{"formula": "In8As7Sb", "sg": "R3, rhombohedral", "xc": "r²SCAN", "formation energy [eV/atom]": -0.25}
{"formula": "LaNi2Sb2", "sg": "I4/mmm", "xc": "BEEF-vdW", "formation energy [eV/atom]": -0.63}
{"formula": "In5Ga2ScN8", "sg": "P3m1", "xc": "LDA", "remark": "doubtful: it includes the strain energy of another functional's geometry", "formation energy [eV/atom]": -0.69}
{"formula": "GaLaH4F2", "sg": "I4/mmm, tetragonal", "xc": "GGA-PBEsol", "formation energy [eV/atom]": -1.12}
{"formula": "LiNbO3", "sg": "R3m", "xc": "r²SCAN", "formation energy [eV/atom]": -2.70, "expt.": "LiNbO3 (rhombohedral, R3c): formation enthalpy = -1342 kJ/mol (powder, 298 K, oxide melt solution calorimetry with thermochemical cycle)"}
{"formula": "Ti2CrSiC4", "sg": "P3m1, trigonal", "xc": "r²SCAN", "formation energy [eV/atom]": -0.13}
{"formula": "Sn4AuNi2", "sg": "R-3m, rhombohedral", "xc": "optPBE-vdW", "formation energy [eV/atom]": -0.19}
{"formula": "Sc3Nb3Rh4In6", "sg": "Amm2", "xc": "LDA", "remark": "doubtful: it includes the strain energy of another functional's geometry", "formation energy [eV/atom]": -0.46}
{"formula": "ZnPt2Ca2", "sg": "Immm, orthorhombic", "xc": "rev-vdW-DF2", "formation energy [eV/atom]": -0.87}
{"formula": "SnGe5N8", "sg": "F-43m, cubic", "xc": "RPA@r2SCAN", "formation energy [eV/atom]": 0.01}
{"formula": "Al7As3Bi4", "sg": "R3m", "xc": "BEEF-vdW", "remark": "doubtful: it includes the strain energy of another functional's geometry", "formation energy [eV/atom]": -0.07}
{"formula": "ScLiAlSn", "sg": "Pmmm", "xc": "r²SCAN", "formation energy [eV/atom]": -0.48}
{"formula": "Ni3Pt", "sg": "I4/mmm, tetragonal", "xc": "HSE", "remark": "doubtful: the reference from which the result counts may be unsound", "formation energy [eV/atom]": -0.24}
{"formula": "Mn2CoPt2Ni", "sg": "P4mm", "xc": "r²SCAN", "remark": "not the ground state", "formation energy [eV/atom]": -0.35}
{"formula": "Cu5PO4Te", "sg": "P4/nmm, tetragonal", "xc": "r2SCAN+D4", "formation energy [eV/atom]": -0.93}
{"formula": "Ba3SiN3", "sg": "R-3, rhombohedral", "xc": "GGA-PBEsol", "remark": "doubtful: two programs disagree under PBEsol", "formation energy [eV/atom]": -0.78}